DFT results

Calculations on hexagonal ordered Ge₁.₅Si₁.₅N₄ (space group P6̄, no. 174) (uniaxial strain ε = +3% along [11̄00]) with PET-OMat-S (machine-learned potential) yield a volume of 12 Å³ per atom.
With DFT (PBEsol), we obtain for Ru4Ge3Si (space group R3) (+1% biaxial strain in the (0001) plane) a volume of 14 Å³ per atom.
Calculations on trigonal Co₂NiSi₆ (space group P3̄m1, no. 164) with r2SCAN meta-GGA yield a volume of 13 Å³ per atom.
Calculations on trigonal GaIn₅N₆ (space group P3m1, no. 156) (uniaxial strain ε = -1.2% along [0001]) with SevenNet-0 (machine-learned potential) yield a volume of 15 Å³ per atom.
With DFT (PBE), we obtain for tetragonal WSi₂ a volume of 14 Å³ per atom. As measured, it has a volume of 13.48 Å³/atom (diffraction).
Calculations on cubic ordered Si₀.₂₅Ge₀.₇₅C (space group P4̄3m, no. 215) with DFT-LDA yield a volume of 11 Å³ per atom.
With GFN1-xTB (tight binding), we obtain for trigonal SnTi₃O₈ (space group P3m1, no. 156) a volume of 22 Å³ per atom.
With rev-vdW-DF2, we obtain for trigonal BaAuInAs₂ (space group P3m1, no. 156) (uniaxial strain ε = -3% along [0001]) a volume of 27 Å³ per atom.
With AM05, we obtain for Ga4P2AsSb (space group P-42m) a volume of 23 Å³ per atom.
Calculations on monoclinic Si₁₁C (space group Pm, no. 6) (+0.5% (001) biaxial strain) with Tersoff (force field) yield a volume of 18 Å³ per atom.
Calculations on SrZrO2Br2 (space group P4mm) with PBE+D3(BJ) yield a volume of 20 Å³ per atom.
With PET-OMAD-S (machine-learned potential), we obtain for rhombohedral ordered Sn₀.₅Ge₀.₅Se (space group R3̄m, no. 166) a volume of 24 Å³ per atom.
Calculations on cubic TiPdAgIn (space group F4̄3m, no. 216) (at p = 4 GPa) with DFT (PBE) yield a volume of 17 Å³ per atom.
With DFT (PBEsol), we obtain for orthorhombic Ba₂TiSnO₆ (space group Amm2, no. 38) a volume of 13 Å³ per atom.
Calculations on trigonal NbWV₂Se₈ (space group P3m1, no. 156) (at p = 6 GPa) with PBE+D3(BJ) yield a volume of 18 Å³ per atom.
With SevenNet-0 (machine-learned potential), we obtain for tetragonal BaMnSb₂ (space group I4/mmm, no. 139) a volume of 31 Å³ per atom. As measured, it has a volume of 31.22 Å³/atom (diffraction).